Simulation summary

In the lab, ScTlS2 (P63/mmc) shows a band gap of 1.51 eV (optical). Calculations on ScTlS2 [R-3m] with r2SCAN yield a calculated band-gap energy of 1.08 eV.

With DD-RSH-CAM, we obtain for CuLaO₂ [P6₃/mmc] a calculated band-gap energy of 4.80 eV.

Calculations on RuLiO₃ [R-3m] with r2SCAN-L yield a calculated band-gap energy of 0.00 eV.

With B3PW91, we obtain for ordered Hg₀.₂₅Mg₀.₇₅S₀.₇₅Te₀.₂₅ [R3m] a calculated band-gap energy of 1.36 eV.

With r2SCAN, we obtain for VNiO₄ [Imma] (-1.2% biaxial strain in the (001) plane) a calculated band-gap energy of 0.38 eV.

With HSE06, we obtain for CaYB2Se6 [R-3] a calculated band-gap energy of 0.00 eV.

Calculations on CClF3 [Cmc21] (at 4 GPa) with HSE06+D3 yield a calculated band-gap energy of 8.80 eV.

Calculations on ZnBeSiGeAs₄ [C2] (C2 order) with evGW0@r2SCAN yield a calculated band-gap energy of 1.41 eV.

Measurements on unstrained LiTaO3 (R3c) find a band gap of 4.8 eV (powder, UV-vis diffuse reflectance). Calculations on LiTaO3 [R-3c] (+4.5% shear strain between [0001] and [1-100]) with evGW0@r2SCAN yield a calculated band-gap energy of 4.86 eV.

With HSE06, we obtain for PtNp [Cmcm] a calculated band-gap energy of 0.00 eV.

Measurements on NbAs (I41md) find a band gap of 0 eV (a metal, no gap). Calculations on NbAs [I4₁md] with HISS yield a calculated band-gap energy of 0.00 eV.

Calculations on PdPtRhCr [P4mm] (+3% biaxial strain in the (100) plane, other dimensions held) with PBEsol yield a calculated band-gap energy of 0.00 eV.

With LDA, we obtain for CuIrMoW [Pmm2] (at 10 GPa) a calculated band-gap energy of 0.00 eV.

Calculations on Pb4SSe2Te [Cmmm] with r2SCAN yield a calculated band-gap energy of 0.57 eV.

Calculations on LaTeO [Cmce] with TASK (remark: doubtful: so small a gap may close between the k-points) yield a calculated band-gap energy of 0.06 eV.

Calculations on Ag2CuSn2 [I4/mmm] with HSE06 yield a calculated band-gap energy of 0.00 eV.

Calculations on PtTi₃S₈ [R-3m] with HSE06+D3 yield a calculated band-gap energy of 0.80 eV.

With GW (G₀W₀@r2SCAN), we obtain for Ge₂SiN₄ [I-42d] (+2% uniaxial strain along [001]) a calculated band-gap energy of 4.54 eV.

With TASK, we obtain for CdPb₂S₂Se [Imm2] (+2.25% shear strain between [001] and [100]) a calculated band-gap energy of 1.37 eV.

In the lab, unstrained BaB2O4 (β, R3c) shows a band gap of 6.43 eV (single crystal, 298 K, direct). With M11, we obtain for BaB₂O₄ [R3c] (-1% uniaxial strain along [0001]) a calculated band-gap energy of 11.74 eV.

With TPSSh, we obtain for ordered PbHgS₀.₅Te₁.₅ [P3m1] (remark: doubtful) a calculated band-gap energy of 0.36 eV.

Calculations on C28F14O6 [P21/c] with HSE06+D3(BJ) yield a calculated band-gap energy of 1.66 eV.

With r2SCAN, we obtain for Mg₂BaSi₂O₇ [C2/c] (+1.5% biaxial strain in the (001) plane) a calculated band-gap energy of 5.29 eV.

Calculations on Ge6H14O5 [C2] (at 3 GPa) with r2SCAN+D3(BJ) yield a calculated band-gap energy of 3.75 eV.

Experimentally, MoSe2 (2H, P63/mmc) has a band gap of 1.1 eV (indirect). With PBEsol, we obtain for MoSe₂ [Pa-3] a calculated band-gap energy of 0.00 eV.

With MGGAC, we obtain for NaO2I [C2/c] a calculated band-gap energy of 1.44 eV.

Experiment gives unstrained NbGe2 (phase not stated) a band gap of 0 eV (metallic, no gap). With PBEsol, we obtain for NbGe₂ [I4/mmm] (+1.5% biaxial strain in the (001) plane) a calculated band-gap energy of 0.00 eV.

Measurements on unstrained ZnS (6H, P63mc) find a band gap of 3.84 eV. Calculations on 6H-ZnS (+1.5% uniaxial strain along [11-20]) with HSE06 yield a calculated band-gap energy of 3.28 eV.

Calculations on Zn₂HgBe₂Se₅ [R3m] with PBEsol yield a calculated band-gap energy of 0.61 eV.

With HSE06, we obtain for BaTeSe2 [P4mm] a calculated band-gap energy of 0.00 eV.

With HSEsol, we obtain for AgPS₂ [P4mm] a calculated band-gap energy of 0.00 eV.

Calculations on ordered Ba₀.₅Ca₀.₅AuAs [P-3m1] with HSE06 yield a calculated band-gap energy of 0.00 eV.